Simulation summary

Q: What does PBE+D3(BJ) give for TaMoS2Se2 (P3m1) (+1.5% biaxial strain in the (0001) plane)?
A: The calculated VBM–CBM gap is 0.00 eV.

In experiments on In0.5Ga0.5N (alloy, wurtzite, P63mc), the band gap is 1.75 eV (film, 295 K, optical absorption).
Task: estimate the PBE result for indium gallium nitride (InGaN2) (Cm) (+1% [010] uniaxial strain).
Answer: calculated VBM–CBM gap 0.36 eV

Task: estimate the PBE0 result for lead tin titanium oxide (Pb3SnTi2O9) (P4/mmm).
Answer: calculated VBM–CBM gap 3.70 eV

Q: What does PBEsol give for MnCo6Pt intermetallic (P4/mmm) (uniaxially strained by +2% along [110], zero transverse strain) (remark: doubtful)?
A: The calculated VBM–CBM gap is 0.00 eV.